Simulation summary

compound  space group  functional  remark  result  lab value
LaAl2Ge2  P-3m1  r²SCAN  -  volume 22.5 Å³ per atom  volume 22.43 Å³/atom (diffraction)
Y2MgCu2  P4/mbm, tetragonal  GGA-PBE  -  bulk modulus 62 GPa  -
Mn3CBi  Pm-3m, cubic  r²SCAN  the magnetic order is undecided  largest atomic moment 3.30 μB; magnetisation 0.00 T; size of the spin polarisation at Fermi level 0.0 %; lead of parallel spins over the best other order -153 meV per magnetic atom  -
MgZrF6  P312, trigonal  r2SCAN0  -  formation energy -4.07 eV per atom  -
CrRuO4  P2_1/c, monoclinic  r2SCAN+U  -  volume 10.2 Å³ per atom  -
Ta6Os2PdSe  P4/nmm, tetragonal  GGA-PBE  -  formation energy -0.31 eV per atom  -
SrEuZr2O6  Imm2, orthorhombic  r²SCAN  -  volume 13.8 Å³ per atom  -
MoOsSi  Pnma  r²SCAN  -  bulk modulus 263 GPa  -